Calculated properties

formula, space group, system, method, volume per atom [Å³/atom], experiment
V2In, I4/mmm, -, HSE, 16, -
LiOH, #40, -, MACE-MPA-0 (machine-learned potential), 8, LiOH (P4/nmm): volume = 9.08 Å³/atom (diffraction)
Rb2H2S, #139, -, HSE, 24, -
Zn2CuSc, #225, -, r²SCAN, 15, -
KCsTe, #131, -, SG4, 52, -
NiNbGe, #186, -, LDA, 14, -
Zr2TiN3, #194, -, GGA-PBEsol, 13, -
Cs2TeBr4I2, #139, -, GGA-PBEsol, 39, -
Zn3Al, I4/mmm, -, OFR2, 15, -
SbScS2Te, Cm, -, HSE06+D3(BJ), 24, -
CdCa4Ba, #123, -, GGA-PBEsol, 39, -
NaSe2F2, #12, -, vdW-DF3-opt2, 18, -
RhBa4AsBrCl, #10, +2% strain applied along the [010] axis, GGA-PBEsol, 35, -
δ′-Ti2N, -, -, LDA, 12, volume = 12.58 Å³/atom (diffraction)
tetragonal YLiO2, -, -, r²SCAN, 13, YLiO2 (P21/c): volume = 12.87 Å³/atom (diffraction)
ZrHfSb, #15, -, HSE03, 22, -